Simulation summary

Calculations on copper indium aluminum oxide (Cu2InAlO4) (P-3m1) with HSE06 yield a computed band gap Eg of 2.12 eV.
With r2SCAN+rVV10, we obtain for mercury beryllium sulfide (Hg3BeS4) (I-42m) a computed band gap Eg of 0.79 eV.
Experiment gives KNb3O8 (Cmcm) an optical gap of 3.7 eV (at an unstated temperature, on a powder). Calculations on potassium niobium oxide (KNb3O8) (Pmmn) with HSE06 yield a computed band gap Eg of 4.19 eV.
Calculations on Ca5V3O13 (P63/m) with HSE06 yield a computed band gap Eg of 3.43 eV.
As measured, CaTa2O6 (phase not stated) has a band gap of 4.0 eV. Calculations on orthorhombic CaTa2O6 with DD-r2SCANH with spin-orbit coupling yield a computed band gap Eg of 5.95 eV.
Calculations on HgGa4As4Se (Cm) with r²SCAN yield a computed band gap Eg of 0.59 eV.
Calculations on BaCa2MgSi2O8 (P-3) with HSE06 yield a computed band gap Eg of 7.01 eV.
Calculations on Mg3HgTe4 (P-43m) with HSE06 yield a computed band gap Eg of 1.97 eV.
In experiments on NiMoO4 (C2/m), the optical gap is 2.81 eV (powder, UV-Vis diffuse reflectance). With r2SCAN+U, we obtain for α-NiMoO4 (C2/m) a computed band gap Eg of 3.13 eV.
Calculations on gallium tin telluride (Ga2SnTe) (I-42d) with r2SCANh yield a computed band gap Eg of 0.75 eV.
With r2SCANh, we obtain for Nb2O4F (P21/c) a computed band gap Eg of 1.69 eV.
With r2SCANh, we obtain for Y2Te4O11 (C2/c) a computed band gap Eg of 4.61 eV.